Calculated properties

Experiment gives GeCu2O4 (I41/amd) an ordered moment of 0.89 μB (for Cu, 2 K, neutron powder diffraction).
Q: What does MN12-SX give for GeCu2O4 in Fddd (remark: not the ground state)?
A: The theoretical widest DOS gap near the Fermi level EF is 2.830 eV, the theoretical highest occupied to lowest unoccupied eigenvalue gap is 2.830 eV and the maximum atom-resolved spin moment is 0.749 μ_B.

Q: What does PET-OMat-S (machine-learned potential) give for Pd6ZnSi in I4/mmm?
A: The atomic volume is 14.7 Å³ per atom.

Q: What does MACE-MPA-0 (machine-learned potential) give for the Sr-Ni-Cu compound Sr2NiCu in No. 160?
A: The formation energy per atom is -0.10 eV/atom.

Q: What does DFT (PBEsol) give for a (101)-cut slab of La-Y-Au compound LaYAu4 (~10 Å thick, outermost Au replaced by Cu)?
A: The work function φ is 3.69 eV.

Q: What does r2SCAN+D3(BJ) give for the (010) surface of CaPd2Sn in Pmmn (10.2 Å film)?
A: The specific surface energy is 1.39 J/m^2.

Task: estimate the HSEsol result for ZrTi2C3 (zirconium titanium carbide) in No. 139.
Answer: N(E) within ~0.2 eV of EF 0.099 states/eV per atom

Q: What does r2SCAN meta-GGA give for the (111) surface of Tl2PtCl6 in Fm-3m (11.2 Å film)?
A: The specific surface energy is 0.09 J/m^2.

Task: estimate the DFT (PBEsol) result for a (100)-oriented surface of Mo-Rh-Pt compound Mo2Rh2Pt5 in No. 12 (4.1 Å thick film).
Answer: work function φ 5.19 eV

Task: estimate the r2SCAN meta-GGA result for a (10-10) film of Na3Sr3Sb2Bi (about 14 Å thick (on the ordered crystal's own axes), with Eu for the outermost Sr).
Answer: electron affinity (EA) 2.32 eV

Q: What does DFT (PBEsol) give for the (110) surface of FeCo2Ga in Fm-3m (8.0 Å film)?
A: The work function φ is 4.87 eV.

Q: What does MACE-MPA-0 (machine-learned potential) give for a (001)-oriented surface of Co-Pt-Cu compound CoPt4Cu5 in No. 2 (11.3 Å thick film)?
A: The specific surface energy is 1.63 J/m^2.

Task: estimate the DFT (PBEsol) result for Zn3STe2 in Cc.
Answer: atomic volume 24.6 Å³ per atom